Simulation summary

## AsSSbTe2, two-dimensional crystal, +1.6% biaxial strain in its plane
PET-OMat-S+D3(BJ) (machine-learned potential) results
energy relative to the unstrained cell: 3.021 meV/atom
mean in-plane stress, positive in tension: 1.080 N/m

## NaO6ScTi2 (space group P4/mmm)
PBE results
remark: doubtful
mean electron mass: 0.58 electron masses

## ordered Ge0.125Si0.875C (space group P3m1)
PET-OMAD-S+D3(BJ) (machine-learned potential) results
volume: 10.4 Å³ per atom

## N6Nb5Zr (space group P-3m1)
PBE results
energy of formation: -1.13 eV per atom

## hcp Co
PET-OMat-S (machine-learned potential) results
shear modulus (Hill average): 93.18 GPa
Young's modulus (Hill average): 231.8 GPa
elastic constant C11: 285.4 GPa
elastic constant C12: 101.0 GPa
elastic constant C13: 65.57 GPa
elastic constant C33: 320.6 GPa
experimental value: shear modulus 75 GPa, Young's modulus 210 GPa (298 K), C11 307 GPa (hexagonal, single crystal, 298 K, adiabatic), C12 166.2 GPa (hcp, single crystal, 73 K), C13 103 GPa (hexagonal, single crystal, 298 K, adiabatic), C33 358.1 GPa (hcp, single crystal, 298 K)

## antifluorite Rb2S (space group Fm-3m), -3% biaxial strain in the (001) plane
PBEsol results
computed smallest direct gap: 2.375 eV

## ordered Mg0.5Cd0.5Te (space group Cm)
PBEsol results
energy of formation: -0.60 eV per atom

## Co2H6SnZr (space group Amm2), +1.6% biaxial strain in the (001) plane
r2SCAN results
computed band gap: 0.00 eV

## InGaO3 (space group P63/mmc)
SevenNet-0 (machine-learned potential) results
volume: 12.0 Å³ per atom
experimental value: volume 11.42 Å³/atom (diffraction)

## Ba3O9Ti2Zr (space group P-3m1)
r2SCAN results
computed band gap: 2.55 eV

## GaSe, sheet, +1.6% biaxial strain in its plane
PBEsol results
remark: without LO-TO splitting
top optical phonon: 306 cm⁻¹

## Mo4S4SeTe3 (space group Cm)
SevenNet-l3i5+D3(BJ) (machine-learned potential) results
remark: without LO-TO splitting
top optical phonon: 424 cm⁻¹